Calculated properties

AlF3 (No. 221), under uniaxial strain of -1.5% in the [001] direction / PET-OMat-S (machine-learned potential) / volume per atom 11.9 Å3/atom [lab value: unstrained AlF3 (R-3c): volume 10.92 Å³/atom (diffraction)]
TiWO5 (No. 31), ε_biax = +1% in the (001) plane / PET-OMAD-S (machine-learned potential) / volume per atom 13.2 Å3/atom
Pt3Cd3Sn2 (No. 25) / LDA (VWN) / DOS near EF (about ±0.2 eV) 0.370 states/eV per atom
rock-salt SnSe (No. 225) / r2SCAN / formation energy -0.41 eV per atom [lab value: SnSe (Pnma): formation enthalpy -88.7 kJ/mol, or -0.46 eV/atom (298.15 K)]